First-principles data

At the LDA level, Li4BaMgSi2 (Pmm2) (-2.4% biaxial strain in the (100) plane) (remark: doubtful: the average over energy may be far from the value at the Fermi level itself, and can even change the other way) shows a DOS within ~0.2 eV of EF of 0.173 states/eV per atom.

At the LDA level, a 2D sheet of Hf1 S1 Se1 (remark: doubtful) shows an E_vac − E_VBM of 5.79 eV.

At the PET-OMat-S (machine-learned potential) level, tetragonal Te8 V1 Zr1 (P422) (+1% [110] uniaxial strain) shows a strain energy per atom of 0.534 meV per atom and a uniaxial stress (tension positive) of 0.543 GPa.

According to PBE+D3(BJ), orthorhombic Mo1 S8 V2 W1 (Pmm2) (+1.5% (010) biaxial strain, out-of-plane dimension fixed) (remark: doubtful) has a DOS within ~0.4 eV of EF of 0.456 states/eV per atom.

At the PBEsol level, hexagonal Ga4 Ti5 (P63/mcm) (+1% [0001] uniaxial strain) shows a DOS within ~0.4 eV of EF of 1.052 states/eV per atom, a strain energy per atom of 0.741 meV per atom and a uniaxial stress (tension positive) of 1.936 GPa.

At the LDA level, rhombohedral I4 Mn1 Pb1 (R-3m) ((0001)-plane biaxial strain: +1%) shows a computed bandgap energy of 1.40 eV.

Experimentally, LuTaO4 (P2/c) has a volume of 11.92 Å³/atom (diffraction). At the PBE level, LuTaO4 (I-4m2) shows an average volume per atom of 14.4 Å³ per atom.

At the PBE+D3(BJ) level, hexagonal ordered VS1.5Se0.5 (P-6m2) (P-6m2 atomic arrangement with 15% mixed pairs) shows a computed bandgap energy of 0.00 eV.

According to PW91, a 2D sheet of H2 Mn1 O2 (both in-plane lattice constants changed by +2%) has a maximum local spin moment of 4.631 μB, a strain energy per atom of 3.511 meV per atom and a mean normal membrane stress (tension positive) of 1.406 N/m.

At the GLLB-SC level, tetragonal Hf1 O4 Si1 (P-421m) (at a pressure of 2.5 GPa) shows a computed minimum direct energy gap of 6.115 eV.

According to PET-OMat-S (machine-learned potential), tetragonal Cr2 N2 Nb1 Ta1 (P4mm) has a min. optical phonon freq. at Γ (imag. as negative) of 114.7 cm^-1.

According to PBE+U, tetragonal Ni1 O6 Sr2 Te1 (I4/m) (+1% [001] uniaxial strain) (remark: not the ground state) has a net magnetic moment μ of 0.20 μB/atom.